vdW-DF2 run on Sn5Se4Te (space group Immm) finished: volume = 33 A^3/atom
r²SCAN run on TaNb2C3 (space group Immm), at 3 GPa finished: volume = 11 A^3/atom
r²SCAN run on HfBe2 (space group P6/mmm) finished: volume = 13 A^3/atom
GGA-PBEsol run on RhIrSrO6 (space group P312) finished: volume = 14 A^3/atom
HSE run on L12 AgCu3 finished: volume = 13 A^3/atom
r2SCAN+D4 run on HgI (space group Pm-3m), pressure: 0.5 GPa finished: volume = 30 A^3/atom [experiment: HgI (I4/mmm) at ambient pressure: volume = 34.92 Å³/atom (150 K, diffraction)]
PET-OMAD-S (machine-learned potential) run on Sn4CuPt3Ba2 (space group P-4m2) finished: volume = 24 A^3/atom
optPBE-vdW run on Ca2SrTe3 (space group C2/c) finished: volume = 35 A^3/atom
r²SCAN run on SnPb3S4 (space group Cmmm), pressure: 1.5 GPa finished: volume = 26 A^3/atom
PET-OMAD-S (machine-learned potential) run on Al4NP2Sb (space group Amm2), Pm-ordered, unlike-pair fraction 62% finished: volume = 19 A^3/atom
GGA-PBEsol run on InSe (space group I4/mmm), -3% biaxial strain in the (110) plane finished: volume = 23 A^3/atom
r²SCAN run on Y5NiTe4 (space group I4/m) finished: volume = 28 A^3/atom
r²SCAN run on powellite (MoCaO4), pressure: 6 GPa finished: volume = 12 A^3/atom [experiment: MoCaO4 (I41/a) at ambient pressure: volume = 12.99 Å³/atom (298 K, diffraction)]
r2SCAN+D4 run on C4H5N3O5 (space group P-1), biaxial ε∥ = -2.4%, (001) plane finished: volume = 9 A^3/atom [experiment: unstrained C4H5N3O5 (P-1): volume = 9.84 Å³/atom (170 K, diffraction)]
GGA-PBEsol run on Cd4Te3Se (space group P-43m), biaxial ε∥ = -0.8%, (001) plane finished: volume = 32 A^3/atom
GGA-PBEsol run on V2Zr2C3 (space group R3m) finished: volume = 12 A^3/atom